In$_3$Sc$_2$Se$_6$Y in C2/m
functional: PBEsol
bulk modulus: 46 GPa

GeHfO4 in Cmmm
functional: r2SCAN
electron effective mass: 0.37 electron masses

wolframite-type ScNbO4 in P2/c, +2% biaxial strain in the (001) plane
functional: r2SCAN
lattice constant a: 4.918 Å
lattice constant b: 5.802 Å
lattice constant c: 5.006 Å
density: 4.694 g/cm³
mean distance to the nearest neighbour: 1.947 Å
shortest distance from Sc to its first shell of neighbours: 2.075 Å

Sc$_3$SeTe$_2$ in Immm
functional: PBEsol
elastic Debye temperature: 289.0 K

Mg$_4$O$_5$Zn in I4/m
functional: rigid-ion Morse (force field)
shear modulus (Hill average): 103.2 GPa
Young's modulus (Hill average): 258.1 GPa
elastic constant C11: 305.1 GPa
elastic constant C12: 104.2 GPa
elastic constant C13: 108.5 GPa
elastic constant C33: 298.5 GPa

InGa3Sb4 in P-4m2
functional: PBEsol+D3(BJ)
formation energy: 0.0 eV per atom

CGe$_2$Mg$_3$N$_6$ in C2/m
functional: r2SCAN
hole mass (harmonic mean over directions): 0.963 m_e

BaLaPd$_2$ in P4/mmm
functional: PBEsol
elastic constant C13: 32.93 GPa
elastic constant C33: 91.50 GPa
elastic constant C44: 13.52 GPa
Drude plasma energy (mean over directions): 4.179 eV
Drude plasma energy (in the basal plane): 4.490 eV
Drude plasma energy (along c): 3.477 eV

Ti2ZnSb3 in P-4m2
functional: PBEsol
lowest optical phonon at the zone centre (negative if imaginary): 84.89 cm⁻¹
resistivity from phonons at 300 K (in the basal plane): 29.73 μΩ cm
resistivity from phonons at 300 K (along c): 91.87 μΩ cm
electron-phonon coupling constant λ: 0.371
electrons' mean free path at 300 K: 4.692 nm

CdSe$_3$Sr$_2$ in Immm
functional: MACE-MPA-0 (machine-learned potential)
remark: without LO-TO splitting
highest zone-center phonon: 150 cm⁻¹

Ag$_2$AlCu in Pmmm
functional: HSE06
density of states within about 0.2 eV of the Fermi level: 0.236 states/eV per atom
mean Fermi velocity: 12.72 10⁵ m/s

HfSc3Ta4Ga4 in I4mm, -3% uniaxial strain along [100]
functional: SevenNet-0 (machine-learned potential)
lowest optical phonon at the zone centre (negative if imaginary): 20.79 cm⁻¹

LaSi$_3$Ti in P6$_3$/mmc
functional: LDA
volume: 18 Å³ per atom

AlB$_2$GaN$_4$ in R3m, biaxially strained by +2% in the (0001) plane
functional: r2SCAN
computed band gap: 3.4 eV

O$_{12}$PbSr$_4$Zr$_3$ in P$\bar{1}$
functional: r2SCAN
formation energy: -3.2 eV per atom

NaScPb2O6 in R3, -0.5% biaxial strain in the (10-10) plane
functional: PBEsol
volume: 13 Å³ per atom

Ga$_4$Pt$_2$ScSr in Amm2
functional: r2SCAN
formation energy: -0.8 eV per atom

C$_4$Hf$_2$MoSi in P3m1, +1.5% [1$\bar{1}$00] uniaxial strain
functional: PBEsol
remark: doubtful: the cells may differ in a second way, such as a distortion that only some of them made, so their differences needn't come from the stated change
lowest optical phonon at the zone centre (negative if imaginary): 29.41 cm⁻¹

N$_4$Nb$_2$WZr in P3m1
functional: MACE-MPA-0 (machine-learned potential)
formation energy: -1.0 eV per atom

Hf2 S1 Se1 Te2 in Pm
functional: r2SCAN+D3(BJ)
volume: 27 Å³ per atom

InCuHgSiS4 in I-4
functional: r2SCAN
formation energy: -0.4 eV per atom

CGeV$_2$ MAX phase, P = 3 GPa
functional: r2SCAN
resistivity from phonons at 300 K (in the basal plane): 26.82 μΩ cm
resistivity from phonons at 300 K (along c): 27.88 μΩ cm
electron-phonon coupling constant λ: 0.464
electrons' mean free path at 300 K: 4.849 nm
lab value: CGeV2 (P63/mmc) at ambient pressure: resistivity 36 μΩ cm (300 K), resistivity 21 μΩ cm (295 K)

Cu4TiTe2S2 in Fmm2
functional: AM05
energy of mixing from Cu4TiS4 and Cu4TiTe4 in the I-42m structure: 33.03 meV/atom

PtAu2 in I4/mmm
functional: PBEsol
formation energy: 0.0 eV per atom

BeCu$_2$S$_3$SeSn in P1, P = 10 GPa
functional: WC
computed band gap: 0.8 eV

IrRuO4 in Cmmm, 1 + 1 superlattice
functional: PBEsol+DMFT
largest lasting moment of a d shell in the paramagnet: 0.356 μB
largest instantaneous moment of a d shell: 1.504 μB
mass enhancement of the quasiparticles: 1.263

Rb$_2$SSb$_2$Se$_3$ in P1
functional: r2SCAN+D3(BJ)
electron effective mass: 0.53 electron masses

Rh$_3$SnSr$_2$ in R$\bar{3}$m
functional: vdW-DF2
formation energy: -0.6 eV per atom

Sn5GeSi3C in Cm
functional: r2SCAN
lowest optical phonon at the zone centre (negative if imaginary): 55.08 cm⁻¹

beta-O$_7$Si$_2$Y$_2$, biaxially strained by -2% in the (001) plane
functional: r2SCAN
static dielectric constant: 9

NaTaN2 in R-3m
functional: SevenNet-0 (machine-learned potential)
formation energy: -1.0 eV per atom

ZrMnPt in P4/nmm
functional: PET-OMat-S (machine-learned potential)
remark: not the ground state
formation energy: -0.4 eV per atom